DFT results

[SevenNet-l3i5+D3(BJ) (machine-learned potential)] tetragonal SnTiO3: incompressibility = 68 GPa [observed: SnTiO3 (R-3): bulk modulus = 23 GPa (synchrotron powder diffraction in a diamond anvil cell to 19 GPa)]
[DFT (r2SCAN)] Zr2MoGe2 in P4/mbm: incompressibility = 162 GPa
[hybrid DFT (HSE06)] Ca2MgRu2 in Immm: incompressibility = 75 GPa
[DFT (r2SCAN)] Mg6SnSSe6 in R3m: incompressibility = 65 GPa
[DFT (r2SCAN)] B2Al4As5P in P3m1: incompressibility = 88 GPa
[DFT (PBEsol)] InGa2BP4 in R3m: incompressibility = 87 GPa
[PET-OMat-S (machine-learned potential)] MoCoSi in P4/nmm: incompressibility = 232 GPa
[PET-OMat-S (machine-learned potential)] Co2Al2Pb in P-3m1: incompressibility = 120 GPa
[hybrid DFT (HSE06)] Li2ThBi2 in P-3m1: incompressibility = 40 GPa
[PET-OMAD-S (machine-learned potential)] CsNaInBi in R3m: incompressibility = 13 GPa
[hybrid DFT (HSE06)] TiTaMoCo in F-43m: incompressibility = 216 GPa
[PET-OMat-S (machine-learned potential)] TaMo in Fd-3m, on the lattice of WMo: incompressibility = 282 GPa